DFT results

[r2SCAN] AgAl (P4/mmm): mean density of states in a window of roughly ±0.2 eV centred on E_F = 0.347 states/eV per atom, mean Fermi velocity ⟨v_F⟩ = 9.260 10⁵ m/s
[AM05] TaVSe5 (I4mm): mean density of states in a window of roughly ±0.2 eV centred on E_F = 0.597 states/eV per atom, degree of spin polarisation around E_F = 29.89 %, largest local spin magnetic moment μ_spin = 0.797 μB
[PBE] NbTeF2 (P4/mmm): mean density of states in a window of roughly ±0.2 eV centred on E_F = 0.568 states/eV per atom, mean Fermi velocity ⟨v_F⟩ = 4.590 10⁵ m/s, G_VRH = 34.32 GPa, VRH-averaged elastic modulus E = 90.34 GPa, elastic constant C11 = 195.9 GPa, elastic constant C12 = 18.70 GPa
[PBE] NiPt (P2), -1.6% uniaxial strain along [001]: mean density of states in a window of roughly ±0.2 eV centred on E_F = 1.555 states/eV per atom, degree of spin polarisation around E_F = -57.33 %, largest local spin magnetic moment μ_spin = 0.804 μB, ΔE vs. the undeformed cell = 2.670 meV per atom, tension-positive uniaxial stress = -3.970 GPa; vs experiment: unstrained Ni0.5Pt0.5 (alloy, Fm-3m): ordered moment = 0.28 μB (for Ni, magnetic diffuse neutron scattering)
[r2SCAN] MgPt2 (Fd-3m) (remark: doubtful): mean density of states in a window of roughly ±0.2 eV centred on E_F = 0.597 states/eV per atom
[BLYP] TiVSiGe (Pmm2): mean density of states in a window of roughly ±0.2 eV centred on E_F = 0.747 states/eV per atom
[SCAN] PbTi2SnS6 (P4/mmm) (remark: doubtful): mean density of states in a window of roughly ±0.2 eV centred on E_F = 0.197 states/eV per atom
[PBEsol] Sr2TiCoO6 (P4/mmm): mean density of states in a window of roughly ±0.2 eV centred on E_F = 0.409 states/eV per atom, degree of spin polarisation around E_F = -87.57 %, largest local spin magnetic moment μ_spin = 1.221 μB